Ga$_{2}$Al$_{2}$SnO$_{8}$ (space group C2/m, no. 12), -1% biaxial strain in the (100) plane | GGA-PBEsol (remark: doubtful) | harmonic average of the effective mass of holes over crystal directions: 3.647 m0
Al$_{4}$P$_{2}$AsSb (space group P$\bar{4}$2m, no. 111) | PBE0 | computed energy band gap: 1.83 eV
YTaO$_{4}$ (yttrium orthotantalate) (space group Cmmm, no. 65) | GGA-PBEsol | harmonic average of the effective mass of holes over crystal directions: 2.303 m0 | Voigt–Reuss–Hill shear modulus: 80.08 GPa | Young's modulus E in the Hill approximation: 210.1 GPa | Poisson's ratio ν$_{H}$ in the Hill approximation: 0.312 | longitudinal wave velocity of the polycrystalline aggregate: 6.453 km s⁻¹ [experiment: YTaO4 (P2/c): Young's modulus = 182 GPa (film, nanoindentation)]
Ti$_{3}$Nb$_{2}$C$_{2}$N$_{3}$ (space group Imm2, no. 44), -2.25% biaxial strain in the (001) plane, other dimensions held | MACE-MPA-0 (machine-learned potential) | E$_{strained}$ − E$_{unstrained}$: 24.07 meV/atom | mean in-plane stress (negative in compression): -17.57 GPa
YSc$_{4}$N$_{5}$ (space group R$\bar{3}$m, no. 166) | GGA-PBEsol | a-axis lattice constant: 3.215 angstrom | c-axis length: 39.37 angstrom | density ρ: 4.787 g cm⁻³ | mean NN distance: 2.264 angstrom
Li2PbSn (space group P4/mmm), +1.5% uniaxial strain along [110] | vdW-DF-cx | atomic volume: 21.5 A^3/atom
MgZn$_{2}$O$_{3}$ (space group Imm2, no. 44) | r²SCAN | a-axis lattice constant: 3.235 angstrom | b: 9.670 angstrom | c-axis length: 4.539 angstrom | density ρ: 4.750 g cm⁻³ | mean NN distance: 1.966 angstrom | smallest first-neighbour distance of oxygen: 1.957 angstrom
ZrAsBr, ultrathin sheet, +2.4% uniaxial strain in its plane, at right angles to a shortest lattice vector, other dimensions held | PBE0@PBE | computed direct band gap: 3.154 eV